DFT results

PET-MAD-S 1.6 (machine-learned potential) predicts that Mg6Al3BS12 [Pm] has a volume per atom of 20 Å^3/atom.

PBE+D3 predicts that Al3Zn2 [Immm] has a volume per atom of 15 Å^3/atom.

r2SCAN meta-GGA gives Ca2SiCO6 [R32] a volume per atom of 13 Å^3/atom.

When Mo2N (I41/amd) is measured, the volume is 11.76 Å³/atom (diffraction). PET-OMat-S (machine-learned potential) predicts that dimolybdenum nitride (Mo2N) [R-3m] has a volume per atom of 12 Å^3/atom.

PET-OMat-S+D3(BJ) (machine-learned potential) predicts that In2BiSbTe6 [Cm] has a volume per atom of 31 Å^3/atom.

DFT (PBEsol) predicts that Al3GaIn2Sb6 [Cm] has a volume per atom of 31 Å^3/atom.

As measured, MgH2 (P42/mnm) has a volume of 10.27 Å³/atom (diffraction). r²SCAN+D3(BJ)-ATM predicts that α-magnesium hydride [P42/mnm] has a volume per atom of 10 Å^3/atom.

optB88-vdW gives W2TaHfO8 [P-1] a volume per atom of 12 Å^3/atom.

DFT (PBEsol) predicts that WTeMo2O12 [P4] has a volume per atom of 13 Å^3/atom.

PET-OMat-S (machine-learned potential) gives CdPbSeTe [R3m] a volume per atom of 29 Å^3/atom.

DFT (PBEsol) gives Sn2SeS3 [P1] a volume per atom of 28 Å^3/atom.

DFT (PBEsol) predicts that In2CuAu [P-3m1] has a volume per atom of 20 Å^3/atom.

CHGNet 0.3.0 (machine-learned potential) gives ordered Sn0.875Ge0.125 [P-43m] a volume per atom of 35 Å^3/atom.

DFT (PBE) gives Sn3GeSi2N8 [Pm] a volume per atom of 14 Å^3/atom.

MACE-MPA-0 (machine-learned potential) gives AlScGa6In4N12 [Cm] a volume per atom of 13 Å^3/atom.

MACE-MPA-0 (machine-learned potential) gives InBN2 [Cm] a volume per atom of 12 Å^3/atom.

vdW-DF-C09 gives SnGeO4 [I-4m2] a volume per atom of 13 Å^3/atom.

SevenNet-l3i5+D3(BJ) (machine-learned potential) gives MoW2S6 [Cm] a volume per atom of 17 Å^3/atom.

PET-MAD-S 1.6+D3(BJ) (machine-learned potential) predicts that In6Te2SeS3 [Cm] has a volume per atom of 30 Å^3/atom.

In the lab, Ni2YSi2 (I4/mmm) shows a volume of 14.97 Å³/atom (diffraction). DFT (PBEsol) gives Ni2YSi2 [I4/mmm] a volume per atom of 15 Å^3/atom.

PBE+D3(BJ) gives Hf2ZrS6 [R-3] a volume per atom of 22 Å^3/atom.

DFT (PBE) gives Na3As2PH18 [P-3m1] a volume per atom of 9 Å^3/atom.

MACE-MPA-0 (machine-learned potential) predicts that ordered W0.75Mo0.25 [Cmmm] has a volume per atom of 16 Å^3/atom.

DFT (PBEsol) gives Pt3Co2Ru2Ge2Si2 [P3m1] a volume per atom of 14 Å^3/atom.